First-principles data

| Crystal | Space group | Case | Theory | Remark | Result | experiment |
|---|---|---|---|---|---|---|
| BaFeO3 | No. 12 | - | r2SCAN meta-GGA | - | formation energy -2.25 eV per atom | - |
| Cs3TaS4 | Cmc21 | - | r2SCAN meta-GGA | - | volume 37.5 Å³ per atom | Cs3TaS4 (Pnma): volume 35.46 Å³/atom (153 K, diffraction) |
| Ac3NS3 | R3c | - | r2SCAN meta-GGA | - | theoretical band gap 2.74 eV | - |
| AlF6Mo | No. 148 | - | r2SCAN meta-GGA | - | density 4.00 g/cm³; energy above competing phases 9 meV/atom; cohesive energy 5.04 eV/atom | - |
| B2CaO6Ti | No. 148 | - | r2SCAN+rVV10 | - | shear modulus 67.3 GPa; Young's modulus 173 GPa | - |
| CaI3Rb | No. 62 | - | HSE06 hybrid DFT | - | theoretical least direct gap 4.53 eV | - |
| NaLi2AlF6 | Pna21 | - | r2SCAN meta-GGA | - | theoretical least direct gap 8.47 eV | - |
| Ag2CsIn2Sn2 | No. 166 | - | r2SCAN meta-GGA | - | density 6.48 g/cm³; cohesive energy 2.62 eV/atom; states at Fermi level 0.26 per eV per atom | - |
| Cl3W | No. 148 | element: W | PBEsol+U+V (U and V by linear response) | - | band gap by PBEsol+U+V 3.46 eV | - |
| cubic double perovskite Ba2O6UZn | - | - | r2SCAN meta-GGA | - | net magnetic moment 0.00 μB per atom | - |
| AgCsSe | No. 62 | - | r2SCAN+rVV10 | - | density 4.33 g/cm³; energy above competing phases 34 meV/atom; cohesive energy 2.99 eV/atom | - |
| F5MnRb | No. 83 | - | r2SCAN+U | - | volume 16.3 Å³ per atom | - |
| BPrPt4 | No. 191 | - | r2SCAN meta-GGA | 4f moments left out | net magnetic moment 0.00 μB per atom | - |
| EuS4SnSr2 | No. 10 | - | r2SCAN meta-GGA | - | density 4.48 g/cm³; energy above competing phases 56 meV/atom; cohesive energy 4.52 eV/atom | - |
| MnPuF6 | Fm-3m | - | r2SCAN+U | - | largest atomic moment 4.15 μB; magnetisation 0.69 T; lead of parallel spins over the best other order 31 meV per magnetic atom | - |
| Mn2Ni3O8Te | No. 166 | - | r2SCAN+U | - | net magnetic moment 0.29 μB per atom | - |